First-principles data

[r²SCAN+U] KNiAlF6 (potassium nickel aluminum fluoride) [Imma]: largest atomic moment = 1.75 μB, magnetisation = 0.00 T, lead of parallel spins over the best other order = -3 meV per magnetic atom
[r²SCAN] LuMoO4 (lutetium molybdenum oxide) [I4_1/a]: largest atomic moment = 0.45 μB, magnetisation = 0.00 T, lead of parallel spins over the best other order = -3 meV per magnetic atom
[r²SCAN+U] Li4Ni3Fe(PO4)4 [Pm]: largest atomic moment = 3.45 μB, magnetisation = 0.08 T, lead of parallel spins over the best other order = -10 meV per magnetic atom
[r²SCAN] D03 Fe3Si: largest atomic moment = 2.65 μB, magnetisation = 1.72 T, size of the spin polarisation at Fermi level = 40 %, lead of parallel spins over the best other order = 80 meV per magnetic atom [experimental value: ordered moment = 2.2 μB (for Fe), saturation magnetisation = 1.24 T]
[r²SCAN] Mn12Fe17 intermetallic [I-43m]: largest atomic moment = 3.05 μB, magnetisation = 1.49 T, size of the spin polarisation at Fermi level = 37 %, lead of parallel spins over the best other order = -98 meV per magnetic atom
[r²SCAN+U] double perovskite UNiSr2O6 (remark: the magnetic order is undecided): largest atomic moment = 1.69 μB, magnetisation = 0.00 T, lead of parallel spins over the best other order = 0.0 meV per magnetic atom
[r²SCAN] La6FePb2 intermetallic [Fm-3m]: largest atomic moment = 0.09 μB, magnetisation = 0.01 T, size of the spin polarisation at Fermi level = 2 %
[r²SCAN+U] Bi17W3O33 (bismuth tungsten oxide) [P1] (remark: the magnetic order is undecided): largest atomic moment = 0.35 μB, magnetisation = 0.01 T, lead of parallel spins over the best other order = 0.0 meV per magnetic atom
[r²SCAN+U] Li4Ni3Mn5O16 [P2/m] (remark: the magnetic order is undecided): largest atomic moment = 2.64 μB, magnetisation = 0.65 T, size of the spin polarisation at Fermi level = 15 %, lead of parallel spins over the best other order = -10 meV per magnetic atom
[r²SCAN] RuZn6 intermetallic [Pm-3]: largest atomic moment = 0.57 μB, magnetisation = 0.07 T, size of the spin polarisation at Fermi level = 17 %, lead of parallel spins over the best other order = 12 meV per magnetic atom
[r²SCAN] Ho2S (holmium sulfide) [Pnma] (remark: 4f moments left out): largest atomic moment = 0.10 μB, magnetisation = 0.00 T, size of the spin polarisation at Fermi level = 0.00 %
[r²SCAN+rVV10] TaV4Sb4 (tantalum vanadium antimonide) [I4/m]: largest atomic moment = 1.35 μB, magnetisation = 0.00 T, size of the spin polarisation at Fermi level = 0.00 %, lead of parallel spins over the best other order = -55 meV per magnetic atom